## YThSbP [R3m]
r2SCAN results
calculated bandgap energy: 0.00 eV

## Br1 In2 S2 [C2/m, no. 12]
HSE06 results
calculated bandgap energy: 2.23 eV

## RbAlH2F2 [P4/mmm]
HSE06 results
calculated bandgap energy: 5.72 eV

## CaMgAg2 [Fm-3m]
r2SCAN results
calculated bandgap energy: 0.00 eV

## alpha-LiAlO2 [R-3m, no. 166]
an optimally tuned hybrid results
calculated bandgap energy: 10.26 eV

## MgIn2Se4 [R-3m]
G0W0 with spin-orbit coupling results
calculated bandgap energy: 1.61 eV

## Cl3 Na1 [R-3m, no. 166]
DD-r2SCANH results
calculated bandgap energy: 5.00 eV

## Ba1 F1 N1 Sr1 [R3m, no. 160]
r2SCAN results
calculated bandgap energy: 1.80 eV

## Br3 K1 [Pbca, no. 61]
DD-r2SCANH with spin-orbit coupling results
calculated bandgap energy: 4.27 eV

## Br1 Ca1 Cl1 [P4/nmm, no. 129]
HSE06 results
calculated bandgap energy: 5.41 eV

## ordered Tc3SnSb1.5As4.5 [C2, no. 5]
HSE06 results
calculated bandgap energy: 1.05 eV

## Ba2H3Cl [P-3m1]
rev-vdW-DF2 results
calculated bandgap energy: 2.08 eV

## Bi2 Na1 Pd2 Y1 [P63/mmc, no. 194]
PBEsol results
calculated bandgap energy: 0.00 eV

## ScAlO3 [R3m]
DD-r2SCANH results
calculated bandgap energy: 7.21 eV

## ordered In0.25Al0.75BO3 [R32, no. 155]
HSE06 results
calculated bandgap energy: 4.88 eV

## beta-MgMoO4
HSE06 results
calculated bandgap energy: 5.17 eV
experiment: band gap 4.97 eV (single crystal, optical absorption edge)

## Ba3 Br5 F1 [Amm2, no. 38]
HSE06 results
calculated bandgap energy: 5.05 eV

## Ge2 Li1 N3 [Cmc21, no. 36]
evGW0 results
calculated bandgap energy: 5.02 eV
experiment: band gap 3.9 eV (powder, diffuse reflectance)

## O5 V2 [P4/n, no. 85]
PBE0 results
calculated bandgap energy: 3.17 eV
experiment: O5 V2 (Pmmn): band gap 2.23 eV

## Y5GaAl2Si7 [I41]
r2SCAN results
calculated bandgap energy: 0.00 eV

## CdAlF5 [Immm]
HSE06 results
calculated bandgap energy: 7.24 eV

## In1 S1 [C2/m, no. 12], start: r²SCAN
GW (G₀W₀@r2SCAN) results
calculated bandgap energy: 1.58 eV
experiment: In1 S1 (orthorhombic, Pnnm): band gap 2.11 eV (single crystal, 10 K, optical absorption)

## Li2TlBi3F16 [P-4]
G0W0 with spin-orbit coupling results
calculated bandgap energy: 4.29 eV

## Cu1 In3 Pb2 S7 [Cm, no. 8]
HSE06 results
calculated bandgap energy: 1.35 eV